First-principles data

At the PET-OMat-S (machine-learned potential) level, L12 PbPt3 shows a volume of 18 Å³/atom. When PbPt3 (Pm-3m) is measured, the volume is 16.71 Å³/atom (diffraction).
According to r2SCAN meta-GGA, the AgPdY2 (110) surface in P4/mmm, No. 123 (thickness t = 14.9 Å) (remark: doubtful) has a density of states within about 0.2 eV of the Fermi level of 0.651 states/eV per atom.
At the WC level, the AlAu3Pd4 (100) surface in I4/mmm, No. 139 (thickness t = 4.1 Å) (remark: doubtful: it includes the strain energy of another functional's geometry) shows a surface energy of 1.7 J/m2.
At the DFT-LDA level, Al2BBiO6 in C2, No. 5 (remark: doubtful) shows a hole mass (harmonic mean over directions) of 2.472 m_e.
According to r2SCAN meta-GGA, the PtSn4 (001) surface in P4/nbm, No. 125 (thickness t = 11.2 Å) (remark: doubtful) has a density of states within about 0.2 eV of the Fermi level of 0.379 states/eV per atom.
According to r2SCAN meta-GGA, a tin atom occupying a tungsten lattice site (SnW) in MoPt2-type Pt2W (1 in every 9 substituted) has a lattice constant a of 2.791 Å, a lattice constant b of 3.954 Å, a lattice constant c of 8.349 Å, a mean distance from the doped site to its 12 nearest neighbours of 2.831 Å and a change in volume per atom of 1.242 %.
According to MACE-MPA-0+D3(BJ) (machine-learned potential), Bi2BrCa2IO4 in Pm, No. 6 has a volume of 21 Å³/atom.
At the r2SCAN meta-GGA level, the BFeSr (100) surface in P4/nmm, No. 129 (thickness t = 7.4 Å) (remark: doubtful) shows a work function of 2.9 eV.
According to HSE06 hybrid DFT, CoFe3Ni6 in P2_1/m, No. 11 has a net moment of 1.6 μB/atom.
According to r2SCAN meta-GGA, a niobium atom occupying a scandium lattice site (NbSc) in In3Sc2Zn3 in Pmmm, No. 47 (Nb doping level: 25%) has a lattice constant a of 4.226 Å, a lattice constant b of 4.238 Å, a lattice constant c of 8.397 Å, a mean distance from the doped site to its 12 nearest neighbours of 2.961 Å and a change in volume per atom of -2.600 %.
At the revTPSS level, CaO6RaSbSc in F-43m, No. 216 (remark: doubtful) shows a hole mass (harmonic mean over directions) of 1.212 m_e.
At the BLYP level, Y2CuTe in P21/m shows a density of states within about 0.4 eV of the Fermi level of 0.771 states/eV per atom.
According to HSEsol, a film, in (100) orientation, of Ga3YZn (thickness: approx. 8 Å) has a work function of 4.3 eV.
At the DFT (PBEsol) level, a (010)-oriented surface of MnGa2O4 (manganese gallate) in C2/m, No. 12 (thickness t = 4.5 Å) (remark: not the ground state) shows a largest spin moment on one atom of 4.093 μB.
At the r2SCAN meta-GGA level, a neutral silver-on-zinc antisite (AgZn) in AgPd3Zn in C2/m, No. 12 (simulation box of 30 atoms) shows a mean outward shift of the defect site's first shell of neighbours of 0.044 Å and a largest shift of a host atom of 0.104 Å.
At the r2SCAN meta-GGA level, a zinc atom occupying an aluminum lattice site (ZnAl) in Al2Pt3Zr in P6_3/mmc, No. 194 (1 in every 12 substituted) shows a density of states within about 0.4 eV of the Fermi level of 0.360 states/eV per atom.